Computed values

Q: What does DFT (r2SCAN) give for HfZrO (P21/c)?
A: The Zr quadrupolar coupling constant CQ (absolute value) is 14.3 MHz, the Zr NQR frequency ν_NQR (highest line) is 4.00 MHz, the principal EFG component Vzz at the O site is 1.08 ×10²¹ V/m², the asymmetry parameter of the electric field gradient at O is 0.83, the O quadrupolar coupling constant CQ (absolute value) is 0.667 MHz and the O NQR frequency ν_NQR (highest line) is 0.181 MHz.

Task: estimate the DFT (r2SCAN) result for Ba2Ir2Ga2B (C2/m).
Answer: N_5d(EF) of Ba in states/(eV·Ba atom) 0.54, N_5d(EF) of Ir in states/(eV·Ir atom) 0.34, N_4s(EF) of Ga in states/(eV·Ga atom) 0.052, N_4p(EF) of Ga in states/(eV·Ga atom) 0.60 and N_2p(EF) of B in states/(eV·B atom) 0.32

Q: What does DFT (r2SCAN) give for Ca2Pd4As3 (I-4m2) (remark: metallic, and in good metals electrons carry most of the heat)?
A: The Pugh's ratio B/G is 3.95, the speed of sound (longitudinal) is 4.38 km s⁻¹, the shear wave velocity is 1.91 km s⁻¹, the average sound velocity is 2.15 km s⁻¹, the Debye temperature θD is 237 K and the minimal lattice thermal conductivity (k_min) is 0.62 W m⁻¹ K⁻¹.

Q: What does r2SCAN+rVV10 give for NaTlPbCl6 (P-31c)?
A: The number of electrons in occupied 3p states per Cl atom is 5.5 and the barycentre of the filled part of the Cl 3p band referenced to the valence band edge Ev is -1.59 eV.

Q: What does hybrid DFT (HSE06) give for LiPbP3O9 (P-1)?
A: The calculated Eg is 6.1 eV.

Q: What does DFT (r2SCAN) give for Ce2YNi2Si2 (R-3m)?
A: The average partial charge on cerium by Bader partitioning is 0.81 e, the average partial charge on yttrium by Bader partitioning is 1.74 e, the average partial charge on nickel by Bader partitioning is -0.83 e and the average partial charge on silicon by Bader partitioning is -0.85 e.

Q: What does DFT (r2SCAN) give for Pt2AgSi4 (R-3m)?
A: The ⟨V_Bader⟩(Pt) is 22.9 Å3, the ⟨V_Bader⟩(Ag) is 19.7 Å3 and the ⟨V_Bader⟩(Si) is 13.1 Å3.

Task: estimate the r2SCAN+rVV10 result for Na3LiI4 (Cmmm).
Answer: me* 0.30 m0

Q: What does DFT (r2SCAN) give for Mo2Pd3Pt4 (C2/m)?
A: The density of states at the Fermi level with spin-orbit coupling is 0.57 per eV per atom.

Q: What does DFT (r2SCAN) give for YbCoGe2 (Cmcm)?
A: The cell volume per atom is 18 Å³ per atom.

Q: What does r2SCAN+rVV10 give for Tl2Cr3Te6 (C2/m)?
A: The magnetic moment is 0.8 μB per atom.

Q: What does r2SCAN+U give for Mn5Sb(PO4)6 (P1)?
A: The elastic tensor component C44 is 54.8 GPa, the elastic tensor component C55 is 42.3 GPa, the elastic tensor component C66 is 50.8 GPa, the elastic tensor component C14 is 0.5 GPa, the elastic tensor component C15 is -9.1 GPa and the elastic tensor component C16 is -5.8 GPa.

Task: estimate the r2SCAN+rVV10 shifted to the HSE06 gap result for KLiPuSe3 (Cmcm).
Answer: calculated E_onset − Eg 0.57 eV, direct-transition absorption onset at α = 10 × 10⁴ cm⁻¹ 1.65 eV, direct contribution to the absorption coefficient at 589 nm 20 per μm and theoretical maximum power conversion efficiency of a 0.5 μm thick solar cell from direct absorption 17.9 %

Task: estimate the DFT (r2SCAN) result for K2ZrV2O8 (P-3).
Answer: cell volume per atom 18 Å³ per atom

Task: estimate the DFT (r2SCAN) result for Zr2IrGe2 (C2/m).
Answer: unscreened plasma frequency 3.17 eV, rms electron group velocity at EF 3.70 ×10⁵ m/s, ρλ 20.2 ×10⁻¹⁶ Ω m², lowest Drude plasma frequency 2.38 eV, largest principal plasma frequency 3.55 eV and ρλ product along the best axis 15.4 ×10⁻¹⁶ Ω m²

Q: What does r2SCAN+U give for ZnV3O(PO4)3 (P21)?
A: The number of electrons in occupied 2p states per O atom is 5.0 and the barycentre of the filled part of the O 2p band referenced to the valence band edge Ev is -5.01 eV.

Q: What does GW (G0W0@r2SCAN) give for Sr2ScTaO6 (C2/m)?
A: The calculated Eg is 5.7 eV.

Task: estimate the DFT (r2SCAN) result for Fe4Ni3 (I4/mmm).
Answer: μ_0M_s 2.00 T and Fermi-level spin polarization -70 %

Task: estimate the DFT (r2SCAN) result for ScMg2Ag (F-43m).
Answer: bare Drude plasma energy 3.89 eV, lowest bulk plasmon energy 11.63 eV, plasmonic quality factor −ε1/ε2 at 633 nm 0.19, solar absorptance αs (opaque) 42 %, VLT (10 nm film) 35 % and interband ε2 averaged over 800–2500 nm 39

Task: estimate the DFT (r2SCAN) result for GaSn2 (C2/m).
Answer: bare Drude plasma energy 9.62 eV, minimum Drude plasma frequency over polarization directions 9.24 eV, lowest bulk plasmon energy 13.45 eV, plasmonic quality factor −ε1/ε2 at 633 nm 1.1, solar absorptance αs (opaque) 15 % and VLT (10 nm film) 10 %

Task: estimate the r2SCAN shifted to the HSE06 gap result for Gd4Al4O11 (P1).
Answer: refractive index at 589 nm at 19° to the c axis 2.18, refractive index at 589 nm in a direction 36° from the b axis 2.20 and index of refraction at 40° to the a-axis for a wavelength of 589 nm 2.31

Task: estimate the r2SCAN+rVV10 result for Cs2Li4BiSb (Pmm2).
Answer: energy above the convex hull 0.0 meV atom⁻¹, atomization energy per atom 2.33 eV per atom, theoretical density 4.04 g cm⁻³ and ΔEf with SOC -0.653 eV per atom

Q: What does DFT (r2SCAN) give for PdAu2Bi2 (C2/m)?
A: The N_4d(EF) of Pd in states/(eV·Pd atom) is 0.29, the N_5d(EF) of Au in states/(eV·Au atom) is 0.10, the N_6s(EF) of Bi in states/(eV·Bi atom) is 0.034 and the N_6p(EF) of Bi in states/(eV·Bi atom) is 0.63.

Task: estimate the DFT (r2SCAN) result for Ba4PdTaO8 (Cmmm) (remark: elastically unstable).
Answer: elastic tensor component C44 41.7 GPa, elastic tensor component C55 -4.3 GPa and elastic tensor component C66 41.4 GPa

Q: What does DFT (r2SCAN) give for Sr2Pt3Ge5 (Ibam)?
A: The electronic density of states at the Fermi level N(EF) is 0.33 per eV per atom.

Task: estimate the r2SCAN+rVV10 result for C19H15BBrNO2 (P-1).
Answer: energy offset between the first and second valence bands 0.01 eV

Task: estimate the DFT (r2SCAN) result for LaPt5Sb (R-3).
Answer: real part of the dielectric function at 633 nm 2.0 and imaginary part of the relative permittivity at 633 nm 28

Task: estimate the r2SCAN+rVV10 shifted to the HSE06 gap result for C30H37NO6 (P1).
Answer: index of refraction at 34° to the a-axis for a wavelength of 589 nm 1.63, refractive index at 589 nm in a direction 54° from the b axis 1.72 and refractive index at 589 nm at 45° to the c axis 1.80

Measurements on TlCd(NO2)3 (R3) find a volume of 14.07 Å³/atom (diffraction).
Task: estimate the DFT (r2SCAN) result for TlCd(NO2)3 (R3).
Answer: cell volume per atom 14 Å³ per atom

Task: estimate the r2SCAN+rVV10 result for KTlCu2Cl6 (R-3).
Answer: me* 0.38 m0

Task: estimate the DFT (r2SCAN) result for SrTi2Ir2 (I4/mmm).
Answer: number of electrons in occupied 3d states per Ti atom 2.8, Ti 3d-band center vs. EF (occupied states) -2.35 eV, number of electrons in occupied 5d states per Ir atom 8.2 and Ir 5d-band center vs. EF (occupied states) -3.19 eV

Task: estimate the DFT (r2SCAN) result for Sr2Rh3 (Cmce).
Answer: interband ε2 averaged over 800–2500 nm 38